## ZnV2O6 (Amm2, orthorhombic), (001)-plane biaxial strain: +1%
r2SCAN meta-GGA results
static εr: 14
observed: unstrained ZnV2O6 (C2/m): static permittivity 14.6 (polycrystal, microwave dielectric measurement)

## SrAl2Te4 (I422, tetragonal)
r2SCAN meta-GGA results
remark: without LO-TO splitting
highest Γ-point phonon frequency: 353 1/cm

## TaZnAl2 (I-4m2, tetragonal)
mBEEF results
electronic density of states near the Fermi level (within about 0.2 eV): 0.343 states/eV per atom
Fermi velocity averaged over the Fermi surface: 5.481 10⁵ m/s

## ZrTi3Mo6Cr2 (R3m)
HSE06 hybrid DFT results
ΔHf: 0.2 eV per atom

## TaPd2 (Immm, orthorhombic), (001)-plane biaxial strain: +1.2%
GGA-PBEsol results
wavenumber of the lowest-lying optical phonon at the Brillouin zone centre (negative if imaginary): 115.0 1/cm

## RuCuAl (Fmmm, orthorhombic)
BLYP results
V/N: 14 Å3/atom

## Pb3HgS2Te2 (P3m1, trigonal), using the Cd3HgS2Te2 cell parameters
optB88-vdW results
remark: doubtful: the gap is so narrow that the bands may be crossed or inverted
theoretical band-gap energy: 0.1 eV

## BiGaO3 (Pmc21)
LAK results
theoretical band-gap energy: 3.2 eV

## Y5Zn (P4/mmm, tetragonal)
TM results
electronic density of states near the Fermi level (within about 0.4 eV): 1.425 states/eV per atom

## CsCl3 (R-3m, rhombohedral)
r2SCAN meta-GGA results
V/N: 32 Å3/atom

## Al2AsSb (P3m1, trigonal)
SCAN results
ΔHf: -0.4 eV per atom

## Nb2Fe3Co (R-3m, rhombohedral)
r2SCAN meta-GGA results
remark: doubtful
stiffness matrix element C44: 89.81 GPa
Poisson's ratio (Hill): 0.281
longitudinal sound velocity vl (polycrystalline): 5.957 km s⁻¹
speed of sound (shear waves, polycrystal): 3.288 km s⁻¹
Debye temperature derived from elastic moduli: 456.7 K

## ScNbO4 (C2/m, monoclinic)
DD-PBE0 results
theoretical band-gap energy: 5.2 eV
observed: ScNbO4 (monoclinic wolframite-type, P2/c): band gap 4.8 eV (powder, UV-vis diffuse reflectance)

## Ba2PdAuP2 (Amm2)
PET-OMat-S (machine-learned potential) results
highest Gamma-point phonon wavenumber of the calculated cell: 302.4 1/cm

## RuPdInGa (Pmmm, orthorhombic)
DFT-LDA results
electronic density of states near the Fermi level (within about 0.2 eV): 0.403 states/eV per atom
Fermi velocity averaged over the Fermi surface: 5.321 10⁵ m/s

## beta-As2Te3
CHGNet 0.3.0+D3(BJ) (machine-learned potential) results
remark: without LO-TO splitting
highest Γ-point phonon frequency: 193 1/cm
observed: highest zone-centre phonon 198.3 cm⁻¹ (powder, 295 K, Raman scattering)

## BaMn2Sn2 (I4/mmm, tetragonal), [100]–[001] shear strain: +0.75%
GGA-PBEsol results
magnetic moment per atom: 0.0 μB per atom

## WP2 (C2/m), +1.5% biaxial strain in the (100) plane
r2SCAN meta-GGA results
cell length a: 8.464 Å
length of lattice vector b: 3.238 Å
cell parameter along the c axis: 7.587 Å
theoretical density: 9.058 g/cm3
average nearest-neighbor distance: 2.396 Å
shortest P–X distance (X in the first shell): 2.193 Å
observed: WP2 (alpha, monoclinic OsGe2-type, C2/m): a = 8.49, b = 3.162, c = 7.456 Å (single crystal, single-crystal X-ray diffraction, on the paper's own axes); unstrained WP2 (α, C2/m): density 9.3 g/cm³

## Pt7Al (Fm-3m)
optB86b-vdW results
remark: doubtful
electronic density of states near the Fermi level (within about 0.2 eV): 1.126 states/eV per atom

## ZnCoP2O7 (P1, triclinic)
r2SCAN meta-GGA results
magnetic moment per atom: 0.3 μB per atom

## RbC (P-62m, hexagonal), using the CsC cell parameters
r2SCAN meta-GGA results
remark: without LO-TO splitting
highest Γ-point phonon frequency: 1851 1/cm

## In2GaSb3 (P3m1, trigonal)
GGA-PBEsol results
ΔHf: -0.1 eV per atom

## Mg6SO3Se2 (P1), at 3 GPa
r2SCAN meta-GGA results
remark: without LO-TO splitting
highest Γ-point phonon frequency: 622 1/cm

## CuBSe2 (C2/m, monoclinic)
GGA-PBEsol results
compression modulus: 36 GPa

## La4Pd3PtBi4 (P-43m, cubic)
r2SCAN meta-GGA results
longitudinal sound velocity vl (polycrystalline): 3.606 km s⁻¹
speed of sound (shear waves, polycrystal): 1.910 km s⁻¹
Debye temperature derived from elastic moduli: 210.1 K

## SrMg6Y (P4/mmm, tetragonal)
DFT-LDA results
ΔHf: 0.0 eV per atom

## CdYAuGa (F-43m)
HSE06 hybrid DFT results
theoretical band-gap energy: 0.0 eV

## KSbTe2 (R-3m, rhombohedral)
HSE06 hybrid DFT results
electron band mass: 0.16 mₑ

## Rh8PdPt (P4/m, tetragonal)
MACE-MPA-0 (machine-learned potential) results
GH: 124.6 GPa
E_VRH: 322.5 GPa
stiffness matrix element C11: 401.1 GPa
stiffness matrix element C12: 175.9 GPa
stiffness matrix element C13: 203.1 GPa
stiffness matrix element C33: 380.6 GPa

## HP3-SiS2, +2.25% strain along the [110] axis, no transverse cell relaxation
HSE06 hybrid DFT results
theoretical minimum direct band gap: 4.461 eV

## ZrIr2Pd (P4/mmm), on the lattice of ZrIr2Ni
GGA-PBEsol results
wavenumber of the lowest-lying optical phonon at the Brillouin zone centre (negative if imaginary): 149.2 1/cm
e-ph resistivity at 300 K (I ∥ ab): 7.391 uOhm cm
300 K lattice-scattering resistivity along c: 8.820 uOhm cm
λe-ph: 0.243
mean free path of electrons at 300 K: 13.37 nm

## BaCuGe3 (Fmm2, orthorhombic)
r2SCAN meta-GGA results
electronic density of states near the Fermi level (within about 0.4 eV): 0.230 states/eV per atom